Formula & Symmetry & System & Functional & Remark & Result & experimental value \\
\hline
Sn₂Ge₃ (100) & C2/m & 6.2 Å slab, dangling bonds saturated with H & GGA-PBE & - & γ (relative to bulk and molecular H₂) 0.424 J m⁻² & - \\
ZrSn₃S₈ & P2/m & - & PBE+D3(BJ) & - & E_f -0.78 eV atom⁻¹ & - \\
Al₃Ni & Pm3̄m & - & EAM (force field) & - & cell volume per atom 13.7 Å^3/atom & - \\
WZ aluminium arsenide & - & - & PET-OMat-S (machine-learned potential) & - & cell volume per atom 23.6 Å^3/atom & AlAs (F-43m): volume 22.67 Å³/atom (diffraction) \\
Be2Si2As3P & Pm & - & GGA-PBEsol & - & electronic density of states near the Fermi level (within about 0.4 eV) 0.087 states/eV per atom; energy relative to the composition-weighted average of BeSiP₂ and BeSiAs₂ in their R3m forms 15.81 meV atom⁻¹ & - \\
Sr2N & R-3m & (11-20) surface, 9.5 Å film & GGA-PBE & - & electronic density of states near the Fermi level (within about 0.2 eV) 0.399 states/eV per atom & - \\
In₂GaAlN₄ & I4̄ & cadmium-on-gallium substitution, sublattice concentration 1/4 & GGA-PBE & doubtful & M_tot per cell 0.333 μ_B; largest local spin magnetic moment μ_spin 0.060 μ_B & - \\
TaWSi₄ (010) & Cmmm & 8.0-Å-thick slab & GGA-PBEsol & - & electronic density of states near the Fermi level (within about 0.2 eV) 0.382 states/eV per atom & - \\
zinc silicon nitride & P3m1 & neutral silicon vacancy, 36-atom supercell, referenced to the pure elements & GGA-PBE & - & E_f 4.55 eV & - \\
HgSnCO & R3m & (11-20) surface, 3.6 Å film & WC & - & calculated min. direct gap 0.976 eV & - \\
Ti₂PtPdSi₂ (100) & Pmn2₁ & 3.8-Å-thick slab & GGA-PBE & - & work function Φ 4.47 eV & - \\
Ba₂PdO₃ (010) & Immm & 6.2-Å-thick slab & r2SCAN+rVV10 & doubtful: it includes the strain energy of another functional's geometry & surface energy γ 1.25 J m⁻² & - \\
GeSi₄C₄Sn & Cm & aluminum-on-silicon substitution (site 1 of 4), sublattice concentration 1/12 & optB86b-vdW & - & electronic density of states near the Fermi level (within about 0.4 eV) 0.056 states/eV per atom & - \\
HfTiNb₂Ge₈ & C222 & - & PET-OMat-S (machine-learned potential) & - & bulk modulus B0 126 GPa & - \\
MoAlB MAB phase & Cmcm & neutral Mo vacancy, 30-atom cell, from the pure elements & r²SCAN & - & E_f 2.87 eV & - \\
Co₃Ga & P6₃/mmc & germanium-on-gallium substitution, sublattice concentration 1/6 & MACE-MPA-0 (machine-learned potential) & - & energy of substitution 0.05 eV & - \\
GaAlN2 & Cm & neutral N vacancy (site 4 of 6), 24-atom cell, from the pure elements & GGA-PBE & doubtful: it includes the strain energy of another functional's geometry & E_f 4.26 eV & - \\
Ga₃AsN₂ (110) & Cmc2₁ & 10.3-Å-thick slab & WC & - & EA 4.23 eV & - \\
elemental chromium (111) & Im3̄m & 6.5-Å-thick slab & WC & doubtful: it includes the strain energy of another functional's geometry & surface energy γ 3.87 J m⁻² & Cr (Im-3m): mean surface energy 2.3 J/m² (solid at melting point) \\
Al₂PN & P4̄m2 & - & PET-OMAD-S (machine-learned potential) & - & cell volume per atom 14.8 Å^3/atom & - \\
molybdenum & Im3̄m & ruthenium substitutional, sublattice concentration 1/32 & GGA-PBE & - & energy of substitution 0.56 eV & - \\
Li₂NbBiO₆ (112̄0) & R3̄ & 7.8-Å-thick slab & HSE06@PBE & - & calculated band gap 2.58 eV & - \\
TiNbO₄ (100) & I4̄m2 & 5.9-Å-thick slab & BLYP & - & total magnetic moment per atom 0.00 μB per atom & - \\
SiGe₅N₈ & Pm & neutral nitrogen vacancy (site 1 of 8), periodic cell with 28 atoms & GGA-PBE & - & mean radial shift ⟨Δr⟩ of the defect's first neighbours (negative if inward) -0.074 Å; max. displacement of host atoms 0.328 Å & - \\